First-principles data

We ran DFT-HSE06 on Nb2AgLiO6 (space group R3) and found that its volume is 11.7 Å³/atom.
When Sn4SrSe5 (space group Immm) (under uniaxial strain of -3% in the [010] direction) is calculated with HISS, the calculated band gap is 0.43 eV.
When m-HfO2 (at 6 GPa) is calculated with DFT-PBEsol, the shear modulus (Hill average) is 109.7 GPa, the Young's modulus (Hill average) is 276.3 GPa, the Poisson's ratio (Hill average) is 0.260, the longitudinal speed of sound in a polycrystal is 5.622 km/s and the transverse speed of sound in a polycrystal is 3.204 km/s. As measured, HfO2 (P21/c) at ambient pressure has a shear modulus of 109.2 GPa (powder, sonic resonance at room temperature). As measured, HfO2 (monoclinic, P21/c) at ambient pressure has a Young's modulus of 240 GPa (298 K). As measured, HfO2 (phase not stated) at ambient pressure has a Poisson's ratio of 0.2.
We ran optB88-vdW on In2YLaS6 (space group Pmn21) and found that its mean electron mass is 0.64 m_e.
When MgPbC2O6 (space group R-3) is calculated with HISS, the volume is 11.6 Å³/atom.
When L21 AlCu2Ti ((001) plane strained biaxially by -0.8%) is calculated with DFT-HSE06, the volume is 13.5 Å³/atom. Experimentally, unstrained AlCu2Ti (Fm-3m) has a volume of 13.66 Å³/atom (diffraction).
We ran DFT (LDA) on Mg4K2Cs2SbAs3 (space group I4mm) and found that its calculated band gap is 1.00 eV.
We ran DFT-PBEsol on ZnCd2MgTe4 (space group R3m) (remark: doubtful) and found that its mean electronic relative permittivity is 8.037 and its long-wavelength refractive index (mean over directions) is 2.835.